DFT-PBEsol gives A15 Nb3Al (space group Pm-3n) a near-Fermi-level density of states (DOS, window half-width ≈ 0.2 eV) of 1.525 states/eV per atom.
vdW-DF gives orthorhombic MgAg2GeSe4 (space group Fmm2) a theoretical band gap Eg of 0.28 eV.
DFT-HSE06 predicts that tetragonal Cs2KZrOF5 (space group I4mm) has a K0 of 32 GPa.
SG4 predicts that monoclinic Rh2Ir4In7Sn (space group Pm) has a near-Fermi-level density of states (DOS, window half-width ≈ 0.4 eV) of 0.629 states/eV per atom.
DFT-r2SCAN gives Sn2Pb2SeTe3 (space group Cmmm) (at 3 GPa) a d_max from Sn to its first coordination shell of 3.192 Å and a relative volume change of -5.723 %.
DFT-r2SCAN gives PdCo2Ni2Si10 (space group R3m) (at 3 GPa) a unit-cell edge length a of 3.785 Å, a lattice parameter c of 47.35 Å, a ρ_calc of 5.280 g/cc, an average nearest-neighbour interatomic distance of 2.281 Å and an average distance from the Pd site to its 8 nearest neighbors of 2.450 Å.
PBE0@PBE predicts that monoclinic Mo4SSe3Te4 (space group Cm) (at p = 6 GPa) has a theoretical minimum direct band gap of 2.013 eV.
r²SCAN+rVV10 predicts that monoclinic HfZrGe2O8 (space group Cm) (remark: doubtful: it includes the strain energy of another functional's geometry) has a heat of formation of -2.80 eV atom⁻¹.
WC predicts that rhombohedral LiNi5 (space group R32) (magnetic ordering: ferromagnetic) has a near-Fermi-level density of states (DOS, window half-width ≈ 0.4 eV) of 1.341 states/eV per atom, a spin polarisation of the electronic states near the Fermi level of -56.76 % and a maximum local spin moment of 0.624 μ_B.
Experimentally, BaNbO3 (Pm-3m) has a volume of 13.18 Å³/atom (diffraction). SCAN+rVV10 predicts that cubic BaNbO3 has an average volume per atom of 13.7 Å³ per atom.
DFT-r2SCAN predicts that tetragonal Rb2PtF5 (space group P4/mmm) has a near-Fermi-level density of states (DOS, window half-width ≈ 0.2 eV) of 0.059 states/eV per atom.
DFT-HSE06 predicts that orthorhombic SnGeO4 (space group Cmmm) (+2.4% (100) biaxial strain) has a theoretical band gap Eg of 2.49 eV.
DFT-PBEsol predicts that tetragonal BaYSe2H (space group P4/mmm) has a heat of formation of -1.57 eV atom⁻¹.
WC gives cubic NbLi7 (space group Fm-3m) (remark: without LO-TO splitting) a maximum zone-center phonon frequency (no LO-TO splitting) of 392 cm⁻¹.
DFT-r2SCAN predicts that cubic Cs2InSbI6 (space group Fm-3m) has a unit-cell edge length a of 12.42 Å, a ρ_calc of 4.382 g/cc and an average nearest-neighbour interatomic distance of 3.317 Å.
DFT-PBEsol predicts that tetragonal NiAgIr6 (space group P4/mmm) (lattice parameters set to PtAgIr6 values) has a near-Fermi-level density of states (DOS, window half-width ≈ 0.2 eV) of 1.548 states/eV per atom, a spin polarisation of the electronic states near the Fermi level of -14.53 %, a Voigt–Reuss–Hill shear modulus of 117.4 GPa, a Hill Young's modulus EH of 306.8 GPa, a single-crystal elastic constant C11 of 386.6 GPa and a single-crystal elastic constant C12 of 205.9 GPa.